formula  space group  case  method  remark  result  experiment
NaCl-type SrS  -  -  GGA-PBE  -  unit-cell parameter a 6.057 Å  a = 6.01 Å (rock salt)
rutile MnF₂  -  -  HSEsol  the highest of several in any direction  zone-centre longitudinal optic mode frequency 501 cm^-1  -
ErPdSb  F-43m  -  PBE0  -  aggregate shear modulus 51.2 GPa; polycrystalline Young's modulus E 131 GPa; orientation-averaged Poisson's ratio 0.281; elastic constant C11 158 GPa; elastic constant C12 70.3 GPa; elastic constant C13 70.3 GPa  Young's modulus = 123 GPa (half-Heusler, polycrystal, spark plasma sintered, PEM)
LiInS2  Pna21  on the r2SCAN structure  r2SCANh  -  computed Eg^dir 3.36 eV  band gap = 3.57 eV (orthorhombic wurtzite-type (beta-NaFeO2 type), single crystal, 300 K, optical absorption edge)
skutterudite RhAs₃  -  -  r2SCAN+D4  -  atomic volume 19.0 Å3/atom  volume = 18.86 Å³/atom (diffraction)
uranium silicide USi₃  Pm-3m, no. 221  -  r2SCAN0  in its own antiferromagnetic order  magnetization M 0.00 μB per atom  -
potassium silver indium selenide K₂AgIn₃Se₆  C2/c, no. 15  -  PBE+D3  -  computed Eg^dir 1.14 eV  -
trirutile-type NiTa₂O₆  -  -  r2SCAN0  -  m_spin(Ni) 1.76 μ_B  ordered moment = 1.6 μB (for Ni, 1.5 K, neutron powder diffraction)
spinel CdCr₂O₄  Fd-3m, no. 227  -  r2SCAN0  -  ΔHf -2.27 eV/atom  -
zinc-blende CuI  -  -  RPBE  -  bulk modulus K 31 GPa  bulk modulus = 36.6 GPa (powder, high-pressure neutron diffraction)
Ruddlesden-Popper Sr2TiO4  I4/mmm  -  rev-vdW-DF2  -  unit-cell parameter a 3.890 Å; c 12.593 Å  a = 3.876, c = 12.561 Å (tetragonal layered perovskite, powder, from SrCO3 + TiO(OH)2, annealed 1100 C, X-ray diffraction)
pyrite-type OsS2  Pa-3  -  r2SCAN0  -  computed electronic band gap 2.01 eV  optical gap = 2.0 eV (300 K, direct)
cubic Mg₂Sn  -  -  DFT-LDA  -  computed electronic band gap 0.00 eV  band gap = 0.34 eV
zircon-type TmPO₄  -  -  SCAN  -  atomic volume 11.3 Å3/atom  volume = 11.62 Å³/atom (diffraction)
rock-salt ZrC  Fm-3m, no. 225  -  rev-vdW-DF2  -  longitudinal elastic wave velocity 8.26 km/s; transverse sound velocity vt 5.02 km/s; Debye temp. 703 K  longitudinal speed of sound = 8.24 km/s (298 K), Debye temperature = 617 K (NaCl type, 298 K, diffraction, X-ray Debye-Waller factors)
orthorhombic PdSe2  Pbca  on the r2SCAN structure  G0W0@r2SCAN  -  computed electronic band gap 0.88 eV  band gap = 0.49 eV (layered pentagonal, 300 K, photoconductor spectral response)
mullite-type Bi₂Ga₄O₉  -  -  rVV10  -  unit-cell parameter a 8.010 Å; cell parameter along the b axis 8.484 Å; c 6.022 Å  a = 7.93, b = 8.305, c = 5.898 Å (300 K, diffraction, on the paper's own axes)
Ga2SnGeS6  Fdd2  -  B3LYP  -  computed Eg^dir 2.24 eV  -
P-phase NaNbO₃  Pbcm, no. 57  -  vdW-DF3-opt2  -  unit-cell parameter a 5.503 Å; cell parameter along the b axis 5.576 Å; c 15.493 Å  a = 5.503, b = 5.568, c = 15.516 Å (diffraction, on the paper's own axes)
alpha-Cs₃Sb₂Cl₉  P321, no. 150  -  GGA-PBE  -  unit-cell parameter a 7.858 Å; c 9.488 Å  a = 7.633, c = 9.345 Å (diffraction)
B33 HfPt  Cmcm, no. 63  -  HSE06 hybrid DFT  -  unit-cell parameter a 3.310 Å; cell parameter along the b axis 10.328 Å; c 4.315 Å  -
A15 Cr₃Si  -  -  rVV10  -  magnetization M 0.00 μB per atom  -
GdFeO3  Pnma  -  GGA-PBEsol  -  bulk modulus K 180 GPa  bulk modulus = 182.9 GPa (orthorhombic perovskite, single crystal, high-pressure single-crystal X-ray diffraction)
Nb₂AlC MAX phase  P6₃/mmc, no. 194  -  r2SCAN+D3  -  elastic constant C33 322 GPa; elastic constant C44 153 GPa; elastic constant C66 113 GPa  -
pyrite-type SiP2  Pa-3  -  rev-vdW-DF2  -  ΔHf -0.16 eV/atom  -
CsSmGeSe₄  P2₁2₁2₁, no. 19  -  LAK  4f levels left out  computed electronic band gap 2.29 eV  band gap = 2.2 eV (orthorhombic)
distorted inverse spinel LiCuVO₄  -  -  HSE06 hybrid DFT  -  unit-cell parameter a 5.617 Å; cell parameter along the b axis 5.751 Å; c 8.906 Å  a = 5.652, b = 5.81, c = 8.75 Å (diffraction, on the paper's own axes)
chalcopyrite ZnSnP₂  -  -  r2SCAN+D3  -  unit-cell parameter a 5.623 Å; c 11.263 Å  a = 5.65, c = 11.3 Å
Ti₂SnC MAX phase  -  -  GGA-PBEsol  -  aggregate shear modulus 101 GPa; polycrystalline Young's modulus E 248 GPa; orientation-averaged Poisson's ratio 0.222; elastic constant C11 282 GPa; elastic constant C12 87.4 GPa; elastic constant C13 80.2 GPa  shear modulus = 83.9 GPa, Young's modulus = 207.4 GPa, Poisson's ratio = 0.24
potassium tungsten oxide K₂WO₄  C2/m, no. 12  -  r2SCAN meta-GGA  -  ΔHf -2.35 eV/atom  formation enthalpy = -1581 kJ/mol
GdB6  Pm-3m  -  r2SCAN0  -  m_spin(Gd) 7.10 μ_B  ordered moment = 6.9 μB (for Gd, neutron diffraction)
titanium chloride TiCl₄  P2₁/c, no. 14  -  RPBE  it relaxed far from the starting structure  ΔHf -1.67 eV/atom  -